NbW$_2$Mo$_3$ (space group C2/m) | DFT-LDA | shortest Mo nearest-neighbour distance: 2.681 Å | maximum distance from Mo to its first-shell neighbors: 2.732 Å
NbZr$_3$O$_8$ (space group Pmm2) | SevenNet-l3i5 (machine-learned potential) | isotropic shear modulus μ (Hill approximation): 40.62 GPa | Young's modulus (Voigt–Reuss–Hill average): 111.9 GPa
CsRbPb$_2$Br$_6$ (space group P4/mmm) | GGA-PBE | calculated smallest valence-to-conduction band gap at the same k-point: 1.718 eV
InGaSSe, ultrathin sheet, biaxially strained in plane by -1% | r²SCAN | CBM effective mass: 0.22 m0
SrZrO$_3$ (strontium zirconium trioxide) (space group P4mm), at 9 GPa | PBE0@PBE | calculated smallest valence-to-conduction band gap at the same k-point: 6.337 eV
GaAlAsP (space group Cm) | DFT-LDA | orientationally averaged effective hole mass (harmonic average): 0.211 m0
Al$_4$PN$_3$ (space group P-43m), at the lattice parameters of Ga$_4$PN$_3$ | GGA-PBE | calculated bandgap: 0.00 eV
ordered Ge$_{0.125}$Si$_{0.875}$ (space group P-43m), -2.4% (001) biaxial strain | GGA-PBE | cell volume per atom: 20.3 Å3/atom
PdCuIn (space group P3m1) | DFT-LDA | ρ: 10.53 g cm⁻³ | average nearest-neighbor distance: 2.622 Å | length of lattice vector a: 4.371 Å | lattice parameter c: 5.429 Å | ⟨d$_{NN}$⟩ (Pd site, 14-fold coordination): 2.873 Å
ordered In$_{0.2}$Ga$_{0.8}$P (space group I-4m2) | PET-OMat-S (machine-learned potential) | cell volume per atom: 21.9 Å3/atom
Fe$_3$CoMnNi (space group P4mm), at the lattice parameters of Fe$_3$CoPdNi | GGA-PBE | D(E) averaged from about 0.2 eV below to about 0.2 eV above E$_F$: 1.203 states/eV per atom | degree of spin polarisation around E$_F$: -2.50 % | maximum spin magnetic moment on a single atom: 2.742 μB
InBAlN$_3$ (space group P2$_1$), -1.2% uniaxial strain parallel to [010] | GGA-PBEsol | length of lattice vector a: 5.333 Å | cell length b: 4.779 Å | lattice parameter c: 5.336 Å | ρ: 5.479 g cm⁻³ | average nearest-neighbor distance: 1.731 Å | shortest B nearest-neighbour distance: 1.584 Å
PbBr$_2$ (plumbous bromide) (space group Cmce), +0.5% (001) biaxial strain | r2SCAN+rVV10 | calculated bandgap: 2.84 eV [experimental value: unstrained PbBr2 (Pnma): band gap = 4.1 eV (8 K, two-photon excitation spectroscopy)]
Cs$_2$RbSn$_3$I$_9$ (space group P-3m1) | GGA-PBE | E$_f$: -1.06 eV per atom
HfTiN (space group Pmn2$_1$) | GGA-PBEsol | maximum distance from Hf to its first-shell neighbors: 2.207 Å
Ru3Co6Cu5 (space group P3m1) | GGA-PBEsol | cell volume per atom: 11.5 Å3/atom
2H-WSe2 (space group P63/mmc) | HSE | calculated smallest valence-to-conduction band gap at the same k-point: 1.952 eV [experimental value: smallest direct gap = 1.62 eV (300 K, piezoreflectance)]
VMoN$_2$ (space group P-6m2) | GGA-PBEsol | cell volume per atom: 9.1 Å3/atom
RuMoWTiO$_8$ (space group Pm) | GGA-PBE | D(E) averaged from about 0.4 eV below to about 0.4 eV above E$_F$: 0.425 states/eV per atom | degree of spin polarisation around E$_F$: 4.66 %
Ge4SSe3 (space group Pm), -3% biaxial strain in the (001) plane, other dimensions held | HSE06@PBE | calculated bandgap: 0.48 eV [experimental value: GeS0.25Se0.75 (alloy, Pnma): band gap = 1.27 eV (nanostructure, diffuse reflectance)]
SbB$_7$N$_8$ (space group Pmm2), at the lattice parameters of AlB$_7$N$_8$ | PBE+D3(BJ) | D(E) averaged from about 0.4 eV below to about 0.4 eV above E$_F$: 0.171 states/eV per atom
Au6SnGe (space group Pmm2), -0.8% biaxial strain in the (001) plane | GGA-PBEsol | maximum distance from Sn to its first-shell neighbors: 2.946 Å | lattice strain perpendicular to the (001) planes: 1.136 %
double perovskite Ba2ScNbO6 (space group Fm-3m), +0.8% biaxial strain in the (001) plane | HSE | calculated bandgap: 4.18 eV
HfTiVN$_3$ (space group C2/c) | PET-OMat-S (machine-learned potential) | E$_f$: -1.52 eV per atom